Computed values

formula	space group	case	functional	remark	calculated E_gap [eV]	expt.
SiBr₂Cl	C2/m	-	GW (G0W0 from HSE06)	-	7.30	-
dhcp palladium	P6₃/mmc	+1.6% axial strain in the [11-20] direction	HSE12s	-	0.00	unstrained Pd (Fm-3m): band gap 0 eV (a metal, no gap)
TiTa₂Cr	P4/mmm	-	DFT (PBEsol)	-	0.00	-
SmIrPt	Imma	-	r2SCAN+SOC	-	0.00	-
Ba₃Lu₄O₉	R32	+2% biaxial strain in (0001), no Poisson relaxation	HSE06 hybrid DFT	-	4.54	unstrained Ba3Lu4O9 (R3): band gap 5.64 eV (powder, diffuse reflectance)
Ca₂Zn₄B₄ON	Cmmm	using the Ca₂Co₄B₄ON cell parameters	DFT (PBEsol)	-	0.00	-
W₂SiP	P4mm	-	HSEsol	-	0.00	-
K2LaYTe4	P2/m	-	HSE06 hybrid DFT	-	2.10	-
TaNi₆Cd	P4/mmm	using the TaNi₆In cell parameters	HISS+SOC	-	0.00	-
CdPtSn₂O₆	Cmmm	under 3 GPa	HISS	doubtful	1.18	-
LaFe2C2	I4/mmm	-	HSE06 hybrid DFT	-	0.00	-
Ag2ZnGeTe4	I-42m	-	HSEsol	doubtful	0.35	-
Zr₂NiPb	P2₁/m	using the Zr₂NiGe cell parameters	vdW-DF-C09	-	0.00	-
ordered Sc₀.₅Al₀.₅N	R-3m	sheared by +6.75% between the [1-100] and [11-20] axes	DD-r2SCANH	-	1.80	-
TiNb₂Fe₂Pd	I4mm	-	GAM	-	0.00	-
InAuSb₂	Cmmm	-	HSE06 hybrid DFT	-	0.00	-
BeHgZn₂S₄	R3m	+1.5% [1-100] uniaxial strain, lateral dimensions fixed	DD-RSH-CAM	-	2.44	-
Lu2SiSe	P4/mmm	-	HISS+SOC	-	0.00	-
wurtzite GaN	P63mc	+6.75% shear strain between [11-20] and [1-100]	mBJ	-	2.90	unstrained GaN (2H, P63mc): band gap 3.39 eV (direct)
Cu₂CdSnSe₃Te	Cm	ε_biax = -1% in the (010) plane	r2SCAN0	-	1.43	-
Ca₃Tl₃SeS₂Cl₃	Cm	-	DD-r2SCANH	-	3.97	-
ZrCoAl₅	P4/mmm	-	HSE06 hybrid DFT	-	0.00	-
half-Heusler ZrIrAs	F-43m	-	HSE06 hybrid DFT	-	1.21	-
Sc₂AgP₂O	C2/m	-	HSE03	-	0.00	-